According to HSE06, AuScO2 (space group R-3m) has a CBM effective mass of 0.37 m_e. According to SevenNet-l3i5 (machine-learned potential), CaTaNO2 (space group P4mm) (remark: without LO-TO splitting) has a top zone-centre optical mode of 760 cm^-1. At the PET-MAD-S 1.6 (machine-learned potential) level, In2BP2As (space group Cm, monoclinic) shows a B_0 of 80 GPa. According to LAK, Ni2Pd3RuSi3 (space group Amm2, orthorhombic) (remark: doubtful: it includes the strain energy of another functional's geometry) has a ΔH_f of -0.44 eV per atom. According to AM05, Ni3PdTi2HfP4 (space group Pm, monoclinic) (+1% biaxial strain in the (001) plane) has a DOS within ~0.4 eV of E_F of 0.395 states/eV per atom. At the HSE06 level, Sn3Pd2Ag6Sb (space group Pmm2, orthorhombic) shows a ΔH_f of 0.13 eV per atom. According to r2SCAN, Pt5Cu2Ni (space group R-3m) has a DOS within ~0.2 eV of E_F of 0.887 states/eV per atom, a spin polarization P close to the Fermi level of -20.69 % and a maximum site-projected spin moment of 1.063 μ_B. At the PBEsol level, AuZrP2 (space group P4/nmm) (on the lattice of CuZrP2) shows a DOS within ~0.2 eV of E_F of 0.349 states/eV per atom. According to HSE06, Hg3SnS4 (space group P-43m, cubic) (+1% biaxial strain in the (001) plane) (remark: doubtful) has a CBM effective mass of 0.32 m_e. According to rVV10, WVS2Se2 (space group P-3m1, trigonal) has a DOS within ~0.4 eV of E_F of 0.270 states/eV per atom, a spin polarization P close to the Fermi level of -33.65 %, a G_Hill of 30.48 GPa, a polycrystalline Young's modulus (Hill) of 76.55 GPa, a single-crystal elastic constant C11 of 175.2 GPa and a single-crystal elastic constant C12 of 46.87 GPa. At the r2SCAN level, Al3Cu2 (space group P-3m1, trigonal) (+0.8% uniaxial strain along [1-100]) shows an average lateral strain of -0.228 %. According to PBEsol, HfZrB (space group P21/m) (P21/m order with 54% unlike pairs) has a DOS within ~0.4 eV of E_F of 0.626 states/eV per atom and a relative energy E_rel (reference: P2/m ordering) of 2.119 meV/atom. According to LDA, Ca5Se2I6 (space group C2/m, monoclinic) has a computed E_g^dir of 2.599 eV. According to r2SCAN, tetragonal trizinc diphosphide (at 15 GPa) has a computed energy gap of 0.57 eV. Experimentally, Zn3P2 (P42/nmc) at ambient pressure has a band gap of 1.51 eV (300 K). According to HISS, CsGeBiBr6 (space group P312) has a lowest optical phonon frequency at Γ (imaginary shown as negative) of -53.88 cm^-1. At the HSE06+D3(BJ) level, C2H8IN (space group C2/m, monoclinic) (at 4.5 GPa) shows an atomic volume of 8.9 Å3/atom. At the mBJ level, NiRb2Cl5 (space group I4mm, tetragonal) shows a direction-averaged hole mass m_h (harmonic mean) of 2.247 m_e and a maximum site-projected spin moment of 1.155 μ_B. At the SevenNet-l3i5 (machine-learned potential) level, Ag2CuPO4 (space group P1) (-1.6% uniaxial strain along [001]) shows an atomic volume of 13.3 Å3/atom. According to PET-OMAD-S (machine-learned potential), Hg2CdMgSe4 (space group Pmm2, orthorhombic) has an atomic volume of 27.9 Å3/atom. According to r2SCAN+D3(BJ), Cu2AsCl (space group P3m1) has a DOS within ~0.2 eV of E_F of 0.388 states/eV per atom and a Fermi velocity averaged over the Fermi surface of 4.822 10⁵ m/s. At the r2SCAN level, WVTa2C3 (space group Cm, monoclinic) shows an average nearest-neighbor distance at the 4-coordinate W site of 2.126 Å. At the MN15-L level, CoPt2Mo (space group Cmcm, orthorhombic) shows a computed energy gap of 0.00 eV. At the PET-OMAD-S (machine-learned potential) level, In2PAs (space group Pm, monoclinic) shows an atomic volume of 26.8 Å3/atom. At the HSE06 level, Nb5Se4 (space group I4/m, tetragonal) shows a DOS within ~0.2 eV of E_F of 0.385 states/eV per atom.